DFT results

Ba2IrO3 (Immm), (010) face, d_slab = 8.0 Å by PBEsol => surface energy σ 0.97 J/m^2
Li2SiSe3 (Cmc2_1) by HSE06 (remark: doubtful: it includes the strain energy of another functional's geometry) => E_f -0.99 eV per atom
BaAgCuS2 (Cmme) by BEEF-vdW => E_f -0.99 eV per atom
Zr3AgZn2 (P4/mmm), Ag_Zr^0 (13-fold site), supercell size: 24 atoms by HISS => mean density of states in a window of roughly ±0.4 eV centred on EF 0.529 states/eV per atom
Ta3Cr, thin (110)-oriented layer, ~9 Å thick, outermost Cr replaced by Mn by optPBE-vdW => computed band gap 0.00 eV
Zr4GaB (P4/mcc) by r2SCAN => R at 589 nm 51.34 %, refractive index at a wavelength of 589 nm 2.410, extinction coefficient at 589 nm 2.861, refractive index at a wavelength of 193 nm 1.802, extinction coefficient at 193 nm 2.506
KTlAu2Te2 (P-3m1), K_i^0, vs. pure elements, 24 atoms/cell by HSE06 (remark: doubtful: it includes the strain energy of another functional's geometry) => energy of formation 0.55 eV
SnPbGe5Se5Te2 (Imm2) by r2SCAN => crystallographic density Dx 5.963 g/cm³, ⟨dNN⟩ 2.717 Å, lattice parameter a 4.030 Å, b 5.895 Å, lattice parameter c 31.39 Å, mean separation ⟨d⟩ between tin and its 4 closest neighbors 2.855 Å
NaLiZnSe2 (C2/m), (110) surface, 11.4 Å film by PBEsol => surface energy σ 0.49 J/m^2
Y2Ir3Ga (R-3m), Zn_Ga, substitution level 1/4 by r2SCAN => mean density of states in a window of roughly ±0.4 eV centred on EF 0.607 states/eV per atom
HfTiZn2 (P4/mmm), Sc substituting for Ti, 1 in 8 by PET-OMat-S (machine-learned potential) => substitution energy E_sub -0.23 eV
Rb3FeO3 (C2/m) by vdW-DF-cx => largest local magnetic moment (spin contribution) 3.617 μB
TaW2Co12 (I4/m) by PET-OMat-S (machine-learned potential) => VRH shear modulus G 101.2 GPa, E_VRH 260.3 GPa, single-crystal elastic constant C11 315.7 GPa, single-crystal elastic constant C12 127.7 GPa, single-crystal elastic constant C13 165.4 GPa, single-crystal elastic constant C33 278.8 GPa
LaY2Mn4Sn4 (Immm) by HSE06 => computed band gap 0.00 eV
InMnGaF6 (P312) by OFR2 => largest local magnetic moment (spin contribution) 4.574 μB
B2 VRu by r2SCAN-L => cell volume per atom 13.5 Å³/atom [experimental value: volume 13.50 Å³/atom (diffraction)]
MgLa2Y (C2/m), (100) face, d_slab = 10.5 Å by HSE06 (remark: doubtful: it includes the strain energy of another functional's geometry) => surface energy σ 0.81 J/m^2
ordered Cd0.4Zn0.6S0.8Se0.2 (I-4m2) by Stillinger-Weber (force field) (remark: without LO-TO splitting) => highest phonon wavenumber at q = 0 (without LO–TO splitting) 448 1/cm
NiBi3 (Pnma), (010) face, d_slab = 8.2 Å by PBEsol => mean density of states in a window of roughly ±0.2 eV centred on EF 0.440 states/eV per atom
MoPd7 (I4/mmm) by SevenNet-l3i5 (machine-learned potential) => bulk modulus K 167 GPa
Cs2Rb2ZnBi2 (R-3m) by DD-RSH-CAM => computed band gap 1.28 eV
LiBeN (P21/c), (001) surface, 9.4 Å film by PBEsol => computed band gap 1.55 eV
BaGeAs (P-6m2), (11-20) face, d_slab = 4.6 Å by HSE06 (remark: doubtful) => work function Φ 3.03 eV
Ca2Mg2CuP3 (P6_3/mmc), Mg_Cu^0, supercell size: 48 atoms by r2SCAN => average displacement of first-nearest-neighbor atoms away from the defect site 0.081 Å, maximum host-atom displacement 0.128 Å
DyNi2P2 (I4/mmm) by PBEsol => lattice parameter a 3.805 Å, lattice parameter c 9.394 Å, crystallographic density Dx 8.347 g/cm³, ⟨dNN⟩ 2.384 Å, minimum atomic pair distance r_min 2.249 Å
Sn2GeZnO4 (Pm) by MACE-MPA-0 (machine-learned potential) (remark: doubtful: it includes the strain energy of another functional's geometry) => E_f -1.30 eV per atom
VTiSi4 (F222), (110) surface, 8.1 Å film by PBEsol => mean density of states in a window of roughly ±0.2 eV centred on EF 0.645 states/eV per atom
Nb2NiAs (P2_1/m) by SevenNet-0 (machine-learned potential) => bulk modulus K 182 GPa
La5Pb3Sb (P6_3/mcm), Sn_Pb, with 8.33% tin by PBEsol => mean density of states in a window of roughly ±0.4 eV centred on EF 0.994 states/eV per atom
La2IrRhB2N2 (P-4m2), (001) surface, 7.5 Å film by r2SCAN+SOC => mean density of states in a window of roughly ±0.2 eV centred on EF 0.268 states/eV per atom
BaAuIn3 (I4mm), (100) face, d_slab = 9.5 Å by HSE06 (remark: doubtful: it includes the strain energy of another functional's geometry) => surface energy σ 0.67 J/m^2
Mg2WPd9 (P4/mmm), Al substituting for Mg, 1 in 8 by GAM (remark: doubtful: it includes the strain energy of another functional's geometry) => substitution energy E_sub -0.62 eV